DFT results

Formula  Space group  Case  measured  Method  Remark  Result
InScTm  P63/mmc, No. 194  (10-10) surface plane  -  r²SCAN  -  electron work function 3.30 eV
Ba3Ge2Sb4  P21/c, No. 14  -  -  HSE06 with spin-orbit coupling where it matters, at 300 K  -  electron density-of-states effective mass (HSE06) 1.14 m₀
AlHf2NZr  Cmcm, No. 63  -  -  r²SCAN  -  E_form -1.06 eV atom⁻¹
BaO9Ti4  P4/n, No. 85  -  -  HSE06  -  average volume per atom 15.6 Å³ per atom
B4Fe9Ir3  Pm, No. 6  -  -  phonons alone in PBEsol, with the spins held in order, at 300 K  -  electron mean free path due to electron-phonon scattering at 300 K 2.1 nm; intrinsic (phonon-limited) resistivity ρ at 300 K 110.49 μΩ-cm
Pb2Sb2O7  Ima2  -  -  DD-r2SCANH with spin-orbit coupling  -  difference between the lowest direct and fundamental band gaps (E_dir − E_g) in DD-r2SCANH 0.22 eV
BiZnO3  R3  -  -  strained cells' levels (r2SCAN, without spin-orbit coupling)  -  deformation potential constant E_1 for electrons 2.1 eV
LiPrSb  P4/nmm, No. 129  -  -  r²SCAN  4f moments left out  net magnetic moment μ 0.00 μB/atom
O9P2Te2  Cc, No. 9  -  band gap 4.3 eV  DD-r2SCANH with spin-orbit coupling  -  calculated electronic band gap 6.20 eV
BBaS3  P1, No. 1  -  -  r²SCAN  -  incompressibility 27 GPa
In5Se8  P-42m, No. 111  -  -  r2SCAN+rVV10  -  incompressibility 25 GPa
PbSc4Te3  I4/mmm  -  -  r²SCAN  -  crystal density 6.20 g/cc; E_compound − E_competing phases 40 meV atom⁻¹; cohesion energy 4.35 eV atom⁻¹; DOS at E_F 0.53 per eV per atom